## MgCd2Hg2Se5 (R3m)
AM05 results
volume: 28 Å³/atom

## Pt3Ag (I4/mmm)
r²SCAN results
density: 18.40 g/cm³
mean distance to the nearest neighbour: 2.804 Å
lattice constant a: 3.965 Å
lattice constant c: 7.958 Å
mean distance from the Pt site to its 12 nearest neighbours: 2.807 Å

## In$_{4}$Ga$_{3}$AlAs$_{8}$ (P$\bar{4}$m2)
rev-vdW-DF2 results
remark: doubtful: it includes the strain energy of another functional's geometry
energy of formation: -0.3 eV/atom

## corundum-type In$_{2}$O$_{3}$, (11$\bar{2}$0) plane strained biaxially by +1.5%
PET-OMAD-S+D3(BJ) (machine-learned potential) results
energy relative to the unstrained cell: 4.005 meV/atom
mean in-plane stress, positive in tension: 3.326 GPa

## Rb$_{4}$SeTe (R$\bar{3}$m)
DFT-LDA results
mean electron mass: 0.29 m_e

## C$_{5}$Si$_{3}$ (Cm)
r²SCAN results
volume: 9 Å³/atom

## SrThBr$_{6}$ (C2/m), in the CaThBr$_{6}$ lattice
HSE06+D3(BJ) results
calculated band gap: 4.9 eV

## Bi2O2Se (I4/mmm)
GGA-PBEsol results
shear modulus (Hill average): 34.44 GPa
Young's modulus (Hill average): 91.35 GPa
elastic constant C11: 164.9 GPa
elastic constant C12: 78.50 GPa
elastic constant C13: 47.81 GPa
experimental value: Young's modulus 59.9 GPa

## NaMgPO$_{4}$ (I$\bar{4}$), pressure: 20 GPa
PET-OMat-S (machine-learned potential) results
volume: 11 Å³/atom
experimental value: NaMgPO4 (P212121) at ambient pressure: volume 10.93 Å³/atom (293 K, diffraction)

## ZrRuNiMg (F$\bar{4}$3m)
optB88-vdW results
density of states within about 0.2 eV of the Fermi level: 0.376 states/eV per atom
mean Fermi velocity: 3.353 10⁵ m/s

## Zn$_{2}$VO$_{4}$ (Fd$\bar{3}$m)
r²SCAN results
density: 5.544 g/cm³
mean distance to the nearest neighbour: 1.893 Å
lattice constant a: 8.381 Å
mean distance from Zn to its 6 nearest neighbours: 2.097 Å
experimental value: density 5200 kg/m³, a = 8.38 Å (inverse spinel)

## Y$_{3}$Ru$_{2}$Ag (P4/mmm)
PET-OMAD-S (machine-learned potential) results
highest zone-centre vibration of the computed cell: 209.0 cm⁻¹